GaAl2B3N6 in P3m1, at 6 GPa
functional: LDA
D(E) averaged from about 0.4 eV below to about 0.4 eV above E_F: 0.037 states/eV per atom

ordered Mg0.75Zn0.25O in P4/mmm
functional: LDA
remark: doubtful
polycrystalline Poisson's ratio ν (Hill average): 0.226
polycrystalline longitudinal sound velocity: 8.537 km s⁻¹

InGaO3 in R32
functional: GGA-PBE
calculated E_g: 1.4 eV
expt.: InGaO3 (β-Ga2O3 type, C2/m): band gap 3.3 eV (approximate)

tetragonal barium titanate in P4mm, (100) in-plane biaxial strain of -0.5%
functional: r2SCAN+SOC
cell volume per atom: 13 Å³ per atom
expt.: unstrained BaTiO3 (P4mm): volume 12.85 Å³/atom (diffraction)

ordered Rb0.5Li0.5TaO3 in Fm-3m, 2.5 GPa
functional: GGA-PBEsol
cell volume per atom: 12 Å³ per atom

CrFeO3 in R32, (11-20) in-plane biaxial strain of +1.5%
functional: GGA-PBE
magnetization M: 0.0 Bohr magnetons per atom

SbGaSe2Te, two-dimensional (2D) nanosheet
functional: HSE
remark: doubtful: this k-mesh is coarse for a metal
work function Φ: 5.6 eV

ordered Sr0.5Ba0.5ZrO3 in Amm2
functional: r²SCAN
formation enthalpy: -3.6 eV/atom

InGa4Al3N8 in Cm, +3% uniaxial strain along [001]
functional: r²SCAN
remark: doubtful
hole eff. mass (directional harmonic avg.): 0.685 mₑ

Sb3NTe3 in P-62m
functional: GGA-PBE
formation enthalpy: 0.2 eV/atom

rutile tin dioxide
functional: SevenNet-0+D3(BJ) (machine-learned potential)
cell volume per atom: 12 Å³ per atom
expt.: volume 11.92 Å³/atom (diffraction)

Ti8Al4CN3 in P2/m, +2% biaxial strain in the (001) plane
functional: GGA-PBE
longest N–neighbour distance in the first coordination sphere: 2.108 Å
perpendicular strain ε_⊥ along the (001) normal: -1.204 %

SnCdSeTe in R3m
functional: GGA-PBEsol
D(E) averaged from about 0.2 eV below to about 0.2 eV above E_F: 0.208 states/eV per atom
mean Fermi speed: 5.035 10⁵ m/s

V2NbN3 in P-6, (0001) in-plane biaxial strain of +0.75%
functional: r²SCAN
energy relative to the unstrained structure: 2.273 meV atom⁻¹
⟨σ_∥⟩ (tension positive): 5.086 GPa

SnF4 (tin(IV) fluoride) in I4/mmm, (001) in-plane biaxial strain of -0.8%
functional: rev-vdW-DF2
cell volume per atom: 13 Å³ per atom
expt.: unstrained SnF4 (I4/mmm): volume 13.01 Å³/atom (diffraction)

ordered Sn0.75Si0.25C in P-43m, (001) biaxial strain, ε_∥ = +1.6%, ε_⊥ = 0
functional: LDA
mean nearest-neighbour (NN) spacing: 2.025 Å
distance from tin to the closest atom in its first coordination shell: 2.174 Å
longest Sn–neighbour distance in the first coordination sphere: 2.176 Å